According to DFT-PBE, O<sub>6</sub>SnSr<sub>2</sub>Ti [I4/m, tetragonal] (ε_[001] = +3%, uniaxial) has a volume of 13.1 Å³ per atom.
At the DFT-PBEsol level, ordered Ga<sub>0.25</sub>Al<sub>0.75</sub>N [P-4m2, tetragonal] ((110) biaxial strain, ε<sub>∥</sub> = -3.6%, ε<sub>⊥</sub> = 0) shows a computed smallest direct gap of 3.168 eV. Measurements on Ga0.25Al0.75N (alloy, wurtzite, P63mc) find a band gap of 5.25 eV (film, 300 K, deep-UV photoluminescence).
According to HSE06@PBE, rocksalt baria [Fm-3m, cubic] has a computed band gap of 3.63 eV. In the lab, BaO (Fm-3m) shows a band gap of 4.2 eV (single crystal).
At the DFT-PBE level, a two-dimensional (2D) nanosheet of BiSbSe<sub>2</sub>Te (biaxial in-plane strain ε = +2%) shows an energy relative to the unstrained cell of 5.359 meV/atom and a mean in-plane stress, positive in tension of 1.442 N/m.
At the PBE+U level, CrO<sub>6</sub>Y<sub>2</sub>Zn [P2<sub>1</sub>/c, monoclinic] shows a largest spin moment on one atom of 2.090 μB.
According to hybrid DFT (HSE06), S<sub>5</sub>SeSn<sub>6</sub> [Amm2, orthorhombic] (P = 1 GPa) has a computed smallest direct gap of 0.306 eV.
At the revPBE level, wurtzite cadmium(II) telluride [P6<sub>3</sub>mc, hexagonal] (under biaxial strain of +1% in the (0001) plane) shows a computed band gap of 0.62 eV. When CdTe (P63mc) is measured, the band gap is 1.47 eV (film, UV-Vis absorption).
According to DFT (r2SCAN), a two-dimensional (2D) nanosheet of platinum ditelluride (PtTe<sub>2</sub>) has an electron affinity of 4.06 eV.
At the LAK level, a two-dimensional (2D) nanosheet of ordered W<sub>0.5</sub>Mo<sub>0.5</sub>Se<sub>2</sub> (ΔL/L<sub>0</sub> = +3.6% along the in-plane direction orthogonal to a shortest lattice vector, other dimensions clamped) shows an ionization potential of 5.43 eV.
According to PET-OMat-S (machine-learned potential), Ge<sub>2</sub>NiPd [P2<sub>1</sub>/m, monoclinic] has a volume of 15.2 Å³ per atom.
At the AM05 level, ordered Ge<sub>0.5625</sub>Si<sub>0.4375</sub> [Cm, monoclinic] shows a formation energy of 0.02 eV per atom.
At the PET-MAD-S 1.6 (machine-learned potential) level, ordered Ga<sub>0.5</sub>In<sub>0.5</sub>N [R-3m, rhombohedral] shows a bulk modulus of 213 GPa.
According to DFT (LDA), Ge<sub>2</sub>SbScTe<sub>5</sub> [P3m1, trigonal] (under biaxial strain of -1% in the (0001) plane) has a computed band gap of 0.24 eV.
At the DFT (LDA) level, Co<sub>2</sub>GePd<sub>2</sub>Si [P-6m2, hexagonal] (remark: not the ground state) shows a net magnetic moment of 0.09 μB per atom.
According to DFT-PBEsol, Zn5Se3Te2 [Imm2] (+2% uniaxial strain along [001]) has a mean electron effective mass of 0.08 electron masses.
At the PET-MAD-S 1.6 (machine-learned potential) level, InPtSn [F-43m, cubic] shows a longitudinal speed of sound in a polycrystal of 3.389 km/s, a transverse speed of sound in a polycrystal of 1.635 km/s and an elastic Debye temperature of 195.0 K.
According to PBE+U, GdCr4Ga2 [P42/mnm] has a lattice constant a of 7.327 Å and a lattice constant c of 4.208 Å.
At the DFT-PBEsol level, Al<sub>2</sub>GaGdO<sub>6</sub> [Cm, monoclinic] shows a mean electron effective mass of 0.82 electron masses.
According to r2SCAN+D4, GaInTe<sub>3</sub> [C2/m, monoclinic] (remark: doubtful: it includes the strain energy of another functional's geometry) has a formation energy of -0.24 eV per atom.
At the DFT-PBE level, FeLiPt<sub>2</sub> [P4/mmm, tetragonal] (same cell size and shape as FePt<sub>2</sub>Ni) shows a density of states within about 0.2 eV of the Fermi level of 0.706 states/eV per atom, a mean Fermi velocity of 3.897 10⁵ m/s, a spin polarisation near the Fermi level of -47.67 % and a largest spin moment on one atom of 3.034 μB.
According to PBE+U, sodium trivanadate (NaV<sub>3</sub>O<sub>8</sub>) [P2<sub>1</sub>/m, monoclinic] has a volume of 13.3 Å³ per atom. Experiment gives NaV3O8 (P21/m) a volume of 14.65 Å³/atom (diffraction).
According to DFT-PBEsol, Ga<sub>2</sub>InO<sub>6</sub>Sc [P-3m1, trigonal] has a lattice constant a of 3.311 Å, a lattice constant c of 11.88 Å, a density of 5.816 g/cm³, a mean distance to the nearest neighbour of 1.980 Å, a shortest distance from O to its first shell of neighbours of 1.912 Å and a longest distance from O to its first shell of neighbours of 2.188 Å.
According to HSE06@PBE, GeN<sub>8</sub>Si<sub>2</sub>Sn<sub>3</sub> [C2, monoclinic] (ε_[010] = +0.8%, uniaxial) has a computed smallest direct gap of 2.247 eV.
According to PBE0@PBE, a two-dimensional (2D) nanosheet of Al<sub>2</sub>GaIn<sub>3</sub>Se<sub>4</sub>Te<sub>2</sub> (uniaxially strained by +3% along a shortest lattice vector) has an electron affinity of 3.55 eV.
At the DFT (r2SCAN) level, B<sub>2</sub>Co<sub>3</sub>Pd [Fmm2, orthorhombic] (ferromagnetic) shows a density of states within about 0.4 eV of the Fermi level of 0.653 states/eV per atom, a spin polarisation near the Fermi level of -61.87 % and a largest spin moment on one atom of 1.493 μB.
At the DFT-PBE level, Sn2CGe [Cm] shows a formation energy of 0.58 eV per atom.
At the DFT-PBEsol level, GeIrPdSi [Pmn2<sub>1</sub>, orthorhombic] shows a density of states within about 0.2 eV of the Fermi level of 0.213 states/eV per atom.
According to PBE+D3(BJ), In2SSeTe [R3m] (using the Sb2SSeTe cell parameters) has a density of states within about 0.2 eV of the Fermi level of 0.247 states/eV per atom.
At the DFT-PBEsol level, Ge<sub>2</sub>NiPt [P2<sub>1</sub>/c, monoclinic] (ε_[001] = -3.6%, uniaxial) shows a density of states within about 0.4 eV of the Fermi level of 0.326 states/eV per atom and a uniaxial stress, positive in tension of -5.595 GPa.
According to DFT-PBE, N<sub>2</sub>ScY [P3m1, trigonal] (P = 3 GPa) has a volume of 15.3 Å³ per atom.
According to DFT (r2SCAN), LaNi<sub>2</sub>Si [R-3m, rhombohedral] (sheared by +1.12% between the [0001] and [11-20] axes) has a density of states within about 0.2 eV of the Fermi level of 0.611 states/eV per atom, a mean Fermi velocity of 4.568 10⁵ m/s, an energy relative to the unstrained cell of 0.061 meV/atom and a shear stress of 0.111 GPa.
At the MACE-MPA-0 (machine-learned potential) level, Ag<sub>2</sub>CuMn [P4/mmm, tetragonal] (remark: not the ground state; without LO-TO splitting) shows a highest zone-center phonon frequency of 189 cm⁻¹.